Simulation summary

DFT (LDA) predicts that Ni3CoSi8 in No. 12 (-1% [010] uniaxial strain) has a mean atomic volume of 12.5 Å³ per atom.

DFT-PBEsol gives Pb2MnHfSi2 in No. 12 a mean atomic volume of 20.0 Å³ per atom.

rev-vdW-DF2 gives CoTe2 in No. 194 a mean atomic volume of 23.1 Å³ per atom. Experimentally, CoTe2 (Pnnm) has a volume of 21.60 Å³/atom (diffraction).

PBE+D3(BJ) predicts that PbZnAsI in Pmm2 has a mean atomic volume of 34.2 Å³ per atom.